ZnMg3Se4 (R-3m)
functional: DFT-r2SCAN
formation energy: -1.22 eV/atom

Ba2Zn2SiAl (P-6m2)
functional: DFT-PBEsol
formation energy: -0.26 eV/atom

Na2SiN2 (C2/m)
functional: DFT-r2SCAN
formation energy: -0.23 eV/atom

Mg2SeTe (P4/mmm)
functional: DFT-PBEsol
formation energy: -0.99 eV/atom

AlB3P3As (Pm)
functional: rSCAN
remark: doubtful: it includes the strain energy of another functional's geometry
formation energy: -0.22 eV/atom

B7P2N3Sb2 (R3m)
functional: DFT-PBEsol
formation energy: 0.24 eV/atom

As2TeSeCl2 (P-1)
functional: rVV10
formation energy: -0.43 eV/atom

NbTaGe3As (Cm)
functional: DFT-r2SCAN
formation energy: -0.08 eV/atom

Hf3SSe5 (P3m1)
functional: DFT (LDA)
remark: doubtful: it includes the strain energy of another functional's geometry
formation energy: -1.37 eV/atom

gallium antimonate (F-43m)
functional: DFT-r2SCAN
formation energy: -1.41 eV/atom

FeRbF6 (R-3m)
functional: DFT-PBEsol
formation energy: -2.19 eV/atom

NiCsH (Cmcm)
functional: DFT-r2SCAN
formation energy: 0.07 eV/atom

wolframite-type scandium niobate (P2/c)
functional: WC
remark: doubtful: it includes the strain energy of another functional's geometry
formation energy: -3.32 eV/atom

RuNb4 (R-3m)
functional: DFT (LDA)
formation energy: -0.17 eV/atom

SnZn2Sc3 (P4/mmm)
functional: SevenNet-0 (machine-learned potential)
formation energy: -0.49 eV/atom

SnGeSi6 (R3)
functional: optB88-vdW
remark: doubtful: it includes the strain energy of another functional's geometry
formation energy: 0.21 eV/atom

VZrC (Cmmm)
functional: DFT-PBEsol
formation energy: -0.55 eV/atom

Ti3WC4 (P-6m2)
functional: DFT-HSE06
remark: doubtful: it includes the strain energy of another functional's geometry
formation energy: -0.15 eV/atom

Ga3In2As4Sb (R3m)
functional: DFT (LDA)
remark: doubtful: it includes the strain energy of another functional's geometry
formation energy: -0.20 eV/atom

Ga2AgAsTe2 (I-4m2)
functional: DFT-HSE06
formation energy: -0.39 eV/atom

Hf3TiC4 (Cmmm)
functional: SOGGA
formation energy: -0.95 eV/atom

Zn2ZrSc (P4/mmm)
functional: optB86b-vdW
formation energy: -0.34 eV/atom

Ta5Nb3AlGaGe2 (P1)
functional: DFT-r2SCAN
formation energy: -0.34 eV/atom

delta′-dititanium nitride
functional: DFT-r2SCAN
formation energy: -1.45 eV/atom
lab value: Ti2N (P42/mnm): formation enthalpy = -397.4 kJ/mol (handbook value quoted as experimental)

Hg4CdMg2Te7 (R3m)
functional: r²SCAN+SOC
remark: doubtful: it includes the strain energy of another functional's geometry
formation energy: -0.50 eV/atom

LaAg3Ca2 (P4/mmm)
functional: SCAN+rVV10
remark: doubtful: it includes the strain energy of another functional's geometry
formation energy: -0.31 eV/atom

MgZn3Ge4As8 (P1)
functional: PET-OMat-S (machine-learned potential)
formation energy: -0.17 eV/atom

SnHgAs2 (I-42d)
functional: DFT-PBEsol
formation energy: 0.00 eV/atom

W3Nb2V (P4/mmm)
functional: PET-MAD-S 1.6 (machine-learned potential)
formation energy: -0.02 eV/atom

ScAlO3 perovskite (Pnma)
functional: DFT-r2SCAN
formation energy: -3.58 eV/atom

Cd4Mg2STe5 (P3m1)
functional: DFT-HSE06
remark: doubtful: it includes the strain energy of another functional's geometry
formation energy: -0.78 eV/atom

ZnSr2O3 (Imm2)
functional: DFT-PBEsol
formation energy: -2.32 eV/atom